Calculated properties

LDA gives a free-standing 2D crystal of TaSeS (remark: doubtful) a work function φ of 5.81 eV.
optB88-vdW predicts that a free-standing 2D crystal of monoclinic SnTiSe4 (space group P2/m) (2 layers thick) has a work function φ of 5.94 eV.
PBEsol predicts that the (110) face of rock-salt HfN (d_slab = 7.9 Å) has a work function φ of 3.68 eV. In the lab, HfN (Fm-3m) shows a work function of 3.7 eV.
PBE+D3 gives the (111) face of cubic Au (space group Im-3m) (d_slab = 3.7 Å) (remark: doubtful) a work function φ of 5.10 eV. When Au (Fm-3m) is measured, the work function is 5.3 eV (single crystal, (111) face).
PBEsol predicts that the (10-10) face of α-Hf (d_slab = 5.5 Å) has a work function φ of 4.06 eV. In experiments on Hf (P63/mmc), the work function is 3.9 eV (commercially pure, 0.2-3% Zr).
PBEsol predicts that the (001) face of tetragonal Al4Cu (space group I4/m) (d_slab = 5.9 Å) has a work function φ of 4.51 eV.
r²SCAN+rVV10 gives the (001) face of orthorhombic IrGe (space group Pnma) (d_slab = 9.4 Å) a work function φ of 4.71 eV.
r²SCAN+rVV10 gives the (010) surface of Fe3Co2Ni (space group Cmmm) (17.5 Å film) a work function φ of 4.85 eV.
PBEsol predicts that the (100) face of monoclinic Cu2Pt (space group P21/m) (d_slab = 8.9 Å) has a work function φ of 5.32 eV.
AM05 predicts that the (001) surface of Rh3Te4 (space group C2/m) (17.8 Å film) has a work function φ of 4.59 eV.
PBE+D3(BJ) gives a free-standing 2D crystal of monoclinic SnVSe4 (space group P2/m) (2 layers thick) a work function φ of 5.43 eV.
PBE gives the (11-20) face of rhombohedral NiCoSi4 (space group R-3m) (d_slab = 7.5 Å) a work function φ of 4.96 eV.
LDA predicts that a substitutional P impurity at the Se site (P_Se) in a sheet of Ti4S4TeSe3 (1/9 substitution) (remark: doubtful) has a work function φ of 5.64 eV.
LDA predicts that the (10-10) face of hexagonal SiC (space group P63/mmc) (d_slab = 4.9 Å) has a work function φ of 5.92 eV. In experiments on SiC (phase not stated), the work function is 4.4 eV.
vdW-DF2 gives the (10-10) surface of LuS (space group P63/mmc) (12.5 Å film) a work function φ of 3.41 eV.
r2SCAN gives the (11-20) face of trigonal MoWN2 (space group P3m1) (d_slab = 8.7 Å) a work function φ of 4.07 eV.
PBE gives the (100) face of orthorhombic Pt2GeSi (space group Pmn21) (d_slab = 5.5 Å) a work function φ of 4.75 eV.
PBE predicts that the (001) face of fcc Ag (d_slab = 16.0 Å) has a work function φ of 4.02 eV. In the lab, it shows a work function of 4.64 eV (fcc, single crystal, (001) face).
AM05 predicts that the (0001) face of C40 CrSi2 (d_slab = 6.3 Å) (remark: doubtful) has a work function φ of 4.21 eV. Experiment gives CrSi2 (P6222) a work function of 3.78 eV.
PBE gives the (10-10) face of anti-CdI2-type Ta2C (d_slab = 13.4 Å) a work function φ of 3.15 eV.
PBEsol gives the (010) face of orthorhombic BiGaZr2 (space group Amm2) (d_slab = 5.9 Å) a work function φ of 3.87 eV.
PBE predicts that the (0001) surface of alpha-Zr (space group P63/mmc) (12.8 Å film) has a work function φ of 4.20 eV. Experimentally, Zr (hcp, P63/mmc) has a work function of 4.1 eV (298.15 K).
PBEsol gives the (11-20) surface of NiCuAl (space group P3m1) (5.3 Å film) a work function φ of 4.30 eV.
r2SCAN predicts that the (110) surface of RuCuAl2 (space group P4/mmm) (4.3 Å film) has a work function φ of 4.74 eV.
PBEsol gives the (110) face of orthorhombic NiCoFe2 (space group Pmmm) (d_slab = 6.2 Å) a work function φ of 4.78 eV.
PBE gives the (100) surface of CoNi2Si6 (space group I4/mmm) (5.7 Å film) a work function φ of 4.79 eV.
PBEsol gives the (100) face of orthorhombic SnCuMn2 (space group Ama2) (d_slab = 6.4 Å) a work function φ of 4.47 eV.
PBE gives the (10-10) face of hexagonal ZrN (space group P63/mmc) (d_slab = 11.0 Å) a work function φ of 3.94 eV. When ZrN (Fm-3m) is measured, the work function is 3.9 eV.
optB88-vdW gives a (11-20) film of WC (about 9 Å thick, with P for the outermost C) a work function φ of 5.27 eV.
PBE predicts that the (110) surface of Ni2AuSn (space group Fm-3m) (8.8 Å film) has a work function φ of 4.73 eV.
PBEsol gives the (100) face of tetragonal CoCuLaGe2 (space group I-4m2) (d_slab = 6.2 Å) a work function φ of 3.74 eV.
LDA predicts that a free-standing 2D crystal of rhombohedral GeSe (3 layers thick) (remark: doubtful) has a work function φ of 5.20 eV. In experiments on GeSe (Pnma), the work function is 5.27 eV (photoemission).